| compound | symmetry | case | method | remark | result | observed |
|---|---|---|---|---|---|---|
| SnGe2N4 | P21/m | neutral Sn vacancy, 28-atom cell, from the pure elements | r2SCAN | - | E_f 7.73 eV | - |
| ordered In0.25Al0.25Ga0.5As0.25P0.25Sb0.5 | Cm, no. 8 | - | PBEsol | - | mh* (harmonic average over directions) 0.077 m0; arithmetic mean of the Voigt and Reuss shear moduli 33.04 GPa; aggregate Young's modulus Y (VRH) 83.69 GPa; highest phonon frequency at q = 0 for the cell used in the calculation 361.5 cm^-1; mixing enthalpy with respect to Cm InGa3AsPSb2 and Cm InAl3AsPSb2 -6.503 meV per atom | - |
| Hf2CSi | Pmn2_1, no. 31 | - | RPBE | doubtful: it includes the strain energy of another functional's geometry | formation enthalpy -0.48 eV atom⁻¹ | - |
| willemite-II Si3N4 | - | Ga on the Si site, 1-in-12 replacement | PBEsol | - | length of lattice vector a 6.501 Å; average distance from the impurity site to the 4 nearest atoms 1.900 Å; volume change per atom 2.073 % | - |
| CaGeSi(11-20) slab | R3m, no. 160 | 9.8 Å thick film | r2SCAN | - | EA 3.15 eV | - |
| ordered Hf0.4Zr0.2Ti0.4S2 | C2, no. 5 | - | PBE+D3(BJ) | - | formation enthalpy -1.57 eV atom⁻¹ | - |
| 1T-HfS2 | P-3m1, no. 164 | two-dimensional (2D) nanosheet, layer number N = 1 | PBE+D3(BJ) | - | cleavage energy 0.39 J m⁻² | - |
| NbTiGe2 | Cmmm | (010) surface, 4.8 Å film | PBE | - | WF 3.78 eV | - |
| CsCl-type RuSi | Pm-3m | - | PBEsol | - | calculated energy gap 0.00 eV | RuSi (P213): band gap = 0.26 eV (electrical transport) |
| MoGeSi(1 1 0) slab | I4mm, no. 107 | 6.9 Å thick film | PBE | - | specific surface energy 1.88 J m⁻² | - |
| CdCl2-type CoCl2 | - | two-dimensional (2D) nanosheet, 3-layer | MS2 | - | highest spin moment of any atom 2.545 Bohr magnetons | - |
| AgCrS2 | R3m, no. 160 | - | PBE | - | highest spin moment of any atom 2.810 Bohr magnetons | ordered moment = 2.66 μB (for Cr, 1.5 K, neutron powder diffraction) |